DFT results

We ran DFT (r2SCAN) on PbTe<sub>3</sub>Tl<sub>4</sub> (I4/mcm, no. 140) and found that its ΔH<sub>f</sub> is -0.41 eV/atom.
We ran DFT-LDA on α-tin monosulfide (Pnma, no. 62) (-1.2% biaxial strain in the (100) plane) (remark: without LO-TO splitting) and found that its highest Γ-point phonon frequency is 272 cm^-1.
We ran DFT (r2SCAN) on ZnTe (zinc telluride) (+2.4% biaxial strain in the (001) plane) and found that its average volume per atom is 29.2 Å³/atom. In the lab, unstrained ZnTe (F-43m) shows a volume of 28.08 Å³/atom (diffraction).
We ran DFT (PBE) on CdS<sub>3</sub>Zn<sub>2</sub> (P3m1, no. 156) (-1.2% biaxial strain in the (0001) plane) and found that its strain energy E<sub>s</sub> is 2.670 meV/atom and its avg. in-plane stress (+ = tension) is -1.467 GPa.
We ran AM05 on Al<sub>2</sub>Ni (P-3m1, no. 164) (+1.5% biaxial strain in the (0001) plane, other dimensions held) and found that its theoretical energy gap is 0.00 eV.
When Au (gold) (I4/mmm, no. 139) is calculated with DFT (PBE), the theoretical energy gap is 0.00 eV. In experiments on Au (phase not stated), the band gap is 0 eV (a metal, no gap).
When L10 FeNi (P4/mmm, no. 123) (+5.4% shear strain between [110] and [001]) is calculated with DFT (r2SCAN), the theoretical energy gap is 0.00 eV.
When Mg<sub>3</sub>O<sub>4</sub>Zn (Cmmm, no. 65) (+0.5% uniaxial strain along [100]) is calculated with DFT (PBE), the theoretical energy gap is 3.14 eV.
When Al<sub>4</sub>C<sub>5</sub>HfZr (R3m, no. 160) (-3% biaxial strain in the (0001) plane, other dimensions held) is calculated with SevenNet-l3i5 (machine-learned potential), the strain energy E<sub>s</sub> is 32.44 meV/atom and the avg. in-plane stress (+ = tension) is -15.26 GPa.
We ran DFT (PBE) on AlGaSb<sub>2</sub> (P-4m2, no. 115) (remark: doubtful) and found that its effective mass of electrons is 0.03 m₀.
We ran DFT (r2SCAN) on a two-dimensional crystal of InI<sub>3</sub> (indium(III) iodide) and found that its effective mass of electrons is 1.31 m₀.
We ran DFT (r2SCAN) on Mo<sub>7</sub>Ti (C2/m, no. 12) (-2% uniaxial strain along [001]) and found that its electronic density of states near the Fermi level (within about 0.2 eV) is 0.475 states/eV per atom and its uniaxial stress (tension positive) is -5.207 GPa.
We ran DFT (r2SCAN) on CO<sub>8</sub>Si<sub>3</sub> (P3m1, no. 156) and found that its theoretical energy gap is 5.65 eV.
When C<sub>6</sub>Nb<sub>3</sub>TaV<sub>2</sub> (C2/m, no. 12) (+1.6% uniaxial strain along [010], other dimensions held) is calculated with DFT (PBEsol), the electronic density of states near the Fermi level (within about 0.4 eV) is 0.433 states/eV per atom, the strain energy E<sub>s</sub> is 4.846 meV/atom and the uniaxial stress (tension positive) is 9.211 GPa.
We ran DFT (r2SCAN) on IrRh (Pmmm, no. 47) (-1.5% uniaxial strain along [001], other dimensions held) and found that its nearest-neighbor distance averaged over all atoms is 2.655 Å, its smallest first-neighbour distance of rhodium is 2.651 Å and its maximum first-shell Rh–neighbour separation r<sub>max</sub> is 2.707 Å.
When Li4MnFe3O8 (P-1) is calculated with PBE+U, the length of lattice vector a is 5.897 Å, the b-axis lattice constant is 5.919 Å and the c is 6.002 Å.
When PdPtS<sub>2</sub>Se<sub>2</sub> (P2<sub>1</sub>, no. 4) (+3% uniaxial strain along [100]) is calculated with rev-vdW-DF2 (remark: doubtful), the b-axis lattice constant is 7.580 Å.
We ran DFT (PBEsol) on CdMnTe<sub>2</sub> (R3m, no. 160) (remark: not the ground state) and found that its ΔH<sub>f</sub> is -0.13 eV/atom.
We ran DFT (PBE) on AlB<sub>4</sub>N<sub>5</sub> (R3m, no. 160) (+1% biaxial strain in the (10-10) plane) and found that its hole effective mass m<sub>h</sub>* harmonically averaged over directions is 0.985 m₀.
When MoN<sub>3</sub>W<sub>2</sub> (Amm2, no. 38) (+2% biaxial strain in the (001) plane) is calculated with DFT (r2SCAN), the maximum first-shell Mo–neighbour separation r<sub>max</sub> is 2.231 Å and the out-of-plane strain normal to (001) is -1.327 %.
We ran r2SCAN+rVV10 on AlB3N4 (C2/m) (-0.5% biaxial strain in the (001) plane) (remark: doubtful: the cell may not be fully relaxed) and found that its average volume per atom is 8.9 Å³/atom.
When Cd<sub>2</sub>HgSe<sub>4</sub>Zn (Cm, no. 8) (-1% biaxial strain in the (001) plane) is calculated with r2SCAN+D3(BJ), the theoretical smallest direct gap is 0.504 eV.
We ran DFT (PBEsol) on V<sub>2</sub>S<sub>5</sub> (vanadium pentasulfide) (I4/mmm, no. 139) and found that its average volume per atom is 28.3 Å³/atom.
When WO<sub>3</sub> (tungsten trioxide) (P-42<sub>1</sub>m, no. 113) (+1.5% uniaxial strain along [110], other dimensions held) is calculated with MACE-MPA-0 (machine-learned potential) (remark: without LO-TO splitting), the highest Γ-point phonon frequency is 960 cm^-1.